EAM (force field) run on CoFe₆Ni (space group Amm2, #38), -0.5% biaxial strain in the (001) plane finished: volume = 11.5 Å^3/atom
SevenNet-l3i5 (machine-learned potential) run on ClCu₂N (space group P4₂, #77) (remark: without LO-TO splitting) finished: top zone-centre optical mode = 780 cm^-1
PBE run on ordered AlAs₀.₅Sb₀.₅ (space group R3m, #160), -1.5% biaxial strain in the (0001) plane (remark: without LO-TO splitting) finished: top zone-centre optical mode = 352 cm^-1
PET-MAD-S 1.6 (machine-learned potential) run on 18R-ZnS (space group R3m), +1% biaxial strain in the (0001) plane finished: strain energy per atom = 1.797 meV per atom, avg. in-plane stress (+ = tension) = 1.470 GPa
PBEsol run on O₂Si (space group P6₂22, #180), -3% biaxial strain in the (10-10) plane (remark: doubtful) finished: directionally averaged hole effective mass (harmonic mean) = 2.590 m_0
HSE06@PBE run on Cd₂HgS₃ (space group Imm2, #44) finished: computed band gap = 1.46 eV
MACE-MPA-0 (machine-learned potential) run on HfSi (space group Cmmm, #65) finished: volume = 17.9 Å^3/atom; vs observed: HfSi (Pnma): volume 16.97 Å³/atom (diffraction)
r2SCAN run on vacancy-ordered double perovskite Cl₆Rb₂Sn, +1.5% uniaxial strain along [110] finished: electron effective mass = 0.53 m_0
PBEsol run on CdP₂Sn (space group R3m, #160), +0.75% uniaxial strain along [0001] finished: average transverse strain = -0.170 %
PBEsol run on Co₄Fe (space group I4/mmm, #139), +2% uniaxial strain along [100], other dimensions held finished: D(E) averaged from about 0.2 eV below to about 0.2 eV above E_F = 0.976 states/eV per atom, spin polarization near the Fermi level = -62.30 %, max. atomic spin moment m_s = 2.483 Bohr magnetons, strain energy per atom = 5.037 meV per atom, axial stress under uniaxial loading (tensile positive) = 7.598 GPa
PBE run on cubic perovskite F₃RbZn (space group Pm3̄m, #221) finished: lattice parameter a = 4.188 angstrom, volumetric mass density = 4.699 g/cm^3, mean distance to the closest neighbouring atom = 2.267 angstrom, smallest first-neighbour distance of rubidium = 2.961 angstrom, d_max from Rb to its first coordination shell = 2.961 angstrom; vs observed: a = 4.122 Å
PBE run on PtSe₂, 2D sheet finished: electron affinity χ = 4.38 eV
r2SCAN run on ordered Ta₀.₇₅Nb₀.₂₅N (space group C2, #5), +2.25% shear strain between [010] and [100] finished: mean distance to the closest neighbouring atom = 2.203 angstrom, smallest first-neighbour distance of niobium = 2.207 angstrom, d_max from Nb to its first coordination shell = 2.290 angstrom
PET-OMat-S (machine-learned potential) run on AuCu₆ (space group R3̄m, #166) finished: polycrystalline shear modulus in the Voigt-Reuss-Hill approximation = 39.72 GPa, Hill Young's modulus E_H = 108.8 GPa, elastic stiffness coefficient c11 = 206.1 GPa, elastic stiffness coefficient c12 = 119.3 GPa, elastic stiffness coefficient c13 = 97.62 GPa, elastic stiffness coefficient c33 = 215.2 GPa
r2SCAN run on HfN₄NbTa₂ (space group P3m1, #156), P3m1 order with 10% unlike pairs (remark: doubtful: it includes the strain energy of another functional's geometry) finished: relative energy taking the P3m1 atomic ordering with 20% unlike-species pairs as zero = 4.998 meV per atom
PET-OMat-S (machine-learned potential) run on RhCu (space group Pmma) finished: formation energy per atom = 0.12 eV atom⁻¹
PET-OMat-S (machine-learned potential) run on In2GaPSb2 (space group P3m1) finished: incompressibility = 44 GPa
r2SCAN run on ordered Ge₀.₇₅Si₀.₂₅ (space group P4̄m2, #115) finished: lattice parameter a = 3.967 angstrom, c lattice constant = 5.609 angstrom, volumetric mass density = 4.628 g/cm^3, mean distance to the closest neighbouring atom = 2.420 angstrom
MACE-MPA-0 (machine-learned potential) run on O₆PbSrZr₂ (space group I4̄2m, #121) finished: formation energy per atom = -2.99 eV atom⁻¹
HSE06 run on Ta3FeS6 (space group P6322), -1.5% uniaxial strain along [0001] finished: computed band gap = 0.00 eV; vs observed: unstrained Ta3FeS6 (P6322): band gap 0 eV (metallic, no gap)
PBEsol run on ordered Hf₀.₂Zr₀.₈O₂ (space group I4/m, #87) (remark: doubtful) finished: directionally averaged hole effective mass (harmonic mean) = 0.702 m_0
PBEsol run on Hf₂Se₁₀TiZr₂ (space group R3̄m, #166) finished: D(E) averaged from about 0.4 eV below to about 0.4 eV above E_F = 0.420 states/eV per atom
PBE+D3(BJ) run on Br₆PbSn (space group R3, #146) finished: electron effective mass = 1.26 m_0
rev-vdW-DF2 run on AlB5N6 (space group Cm) finished: volume = 8.7 Å^3/atom